With DFT-PBEsol, we obtain for monoclinic Sn2GeSi5 (Cm, No. 8) a volume of 23.5 Å³/atom.
Calculations on monoclinic W2S3Se (P2/m, No. 10) with PET-OMat-S+D3(BJ) (machine-learned potential) yield a volume of 18.2 Å³/atom.
Calculations on monoclinic NiCoO2 (P2/m, No. 10) (biaxially strained by +0.8% in the (100) plane) with DFT-PBE yield a volume of 9.4 Å³/atom.
With PET-OMAD-S (machine-learned potential), we obtain for trigonal Mg2STe (P3m1, No. 156) (biaxially strained by +1.2% in the (11-20) plane) a volume of 27.8 Å³/atom.
With PET-OMat-S (machine-learned potential), we obtain for PtNiSi2 (Pmn21) (-0.8% biaxial strain in the (001) plane) a volume of 13.7 Å³/atom.
Calculations on hexagonal Ni2PAs (P-6m2, No. 187) (biaxially strained by +3% in the (0001) plane) with DFT-PBEsol yield a volume of 13.5 Å³/atom.
In the lab, unstrained HfN (Fm-3m) shows a volume of 11.53 Å³/atom (diffraction). Calculations on B1 HfN (biaxially strained by -3% in the (001) plane) with SCAN yield a volume of 10.8 Å³/atom.
Experimentally, Zn2SiO4 (R-3) has a volume of 12.42 Å³/atom (diffraction). Calculations on Zn2SiO4 (I-42d) with DFT-PBEsol yield a volume of 11.4 Å³/atom.